Computed values

crystal	symmetry	system	functional	result	measured
Cd2ZnS3	Imm2	-	DFT (PBEsol)	Debye temperature from elastic constants 254.6 K	-
AgCuSn2	P-3m1, #164	-	DFT (r2SCAN)	Debye temperature from elastic constants 230.8 K	-
HfNbSi	P3m1, #156	-	DFT (r2SCAN)	Debye temperature from elastic constants 295.6 K	-
Rh3Ni	P-6m2, #187	-	DFT (PBEsol)	Debye temperature from elastic constants 425.1 K	-
hcp Sr	P63/mmc	-	DFT (PBEsol)	Debye temperature from elastic constants 136.3 K	Sr (Fm-3m): Debye temperature 148 K (calorimetric, low temperature)
LuAu2	I4/mmm, #139	-	DFT (PBEsol)	Debye temperature from elastic constants 216.4 K	-
AlB2-type VB2	P6/mmm	-	DFT (r2SCAN)	Debye temperature from elastic constants 1166 K	Debye temperature 810 K (calorimetric, low temperature, acoustic modes only convention, low-temperature heat capacity)
TaW2	I4/mmm, #139	-	DFT (PBEsol)	Debye temperature from elastic constants 345.6 K	-
ZrMoN2	P-6m2, #187	-	DFT (PBEsol)	Debye temperature from elastic constants 610.3 K	-
niccolite (nickel arsenide)	-	P = 2 GPa	DFT (PBEsol)	Debye temperature from elastic constants 364.9 K	-
zinc silicon nitride	P3m1, #156	-	PBE+D3(BJ)	Debye temperature from elastic constants 662.6 K	-
SrMg2Sb2	P-3m1, #164	-	DFT (PBEsol)	Debye temperature from elastic constants 268.4 K	-
GaAlN2	P3m1	-	DFT (PBEsol)	Debye temperature from elastic constants 725.5 K	-
CaMg2N2	P-3m1	-	DFT (PBEsol)	Debye temperature from elastic constants 714.5 K	-
L10 PdCd	-	-	DFT (PBEsol)	Debye temperature from elastic constants 268.8 K	-
RbAg3Br4	Pm-3m	-	DFT (PBEsol)	Debye temperature from elastic constants 150.2 K; harmonic average of the effective mass of holes over crystal directions 0.672 m₀	-
w-aluminum nitride	-	-	DFT (PBEsol)	Debye temperature from elastic constants 917.5 K	Debye temperature 962 K (wurtzite, for T < 300 K)
titanium dihydride	I4/mmm, #139	in the HfH2 lattice	DFT (PBEsol)	Debye temperature from elastic constants 553.6 K	-
NbIr	P4/mmm, #123	-	DFT (PBEsol)	Debye temperature from elastic constants 371.8 K	-
alpha-gallium(III) nitride	-	ε_biax = -3% in the (0001) plane	DFT (PBEsol)	Debye temperature from elastic constants 616.2 K	unstrained GaN (wurtzite, P63mc): Debye temperature 600 K
CrB-type ScSi	Cmcm	-	DFT (PBEsol)	Debye temperature from elastic constants 584.9 K	-
CrB-type CaSi	Cmcm	-	DFT (PBEsol)	Debye temperature from elastic constants 472.5 K	-
CsCl-type ruthenium aluminide	-	-	DFT (PBEsol)	Debye temperature from elastic constants 533.1 K	-
SnSi3	P-4m2, #115	ε_biax = -0.75% in the (001) plane	DFT (PBEsol)	Debye temperature from elastic constants 410.4 K	-
TaNbCN	P3m1	-	DFT (PBEsol)	Debye temperature from elastic constants 639.8 K	-
HfNbC	R3m, #160	-	DFT (PBEsol)	Debye temperature from elastic constants 299.6 K	-
In2AlP3	P3m1	-	DFT (PBEsol)	Debye temperature from elastic constants 342.3 K	-
Ca2AsCl	R-3m	-	DFT (PBEsol)	Debye temperature from elastic constants 291.3 K	-
BGaP2	P-4m2, #115	-	DFT-LDA	Debye temperature from elastic constants 628.6 K	-
CuAl3	I4/mmm, #139	-	DFT (PBEsol)	Debye temperature from elastic constants 409.8 K	-
PTO	P4mm, #99	P = 4 GPa	DFT (PBEsol)	Debye temperature from elastic constants 421.4 K	PbTiO3 (P4mm) at ambient pressure: Debye temperature 337 K (polycrystal, calorimetric, specific heat)
GaAl2AsSb2	Cm, #8	-	PET-MAD-S 1.6 (machine-learned potential)	Debye temperature from elastic constants 292.9 K	-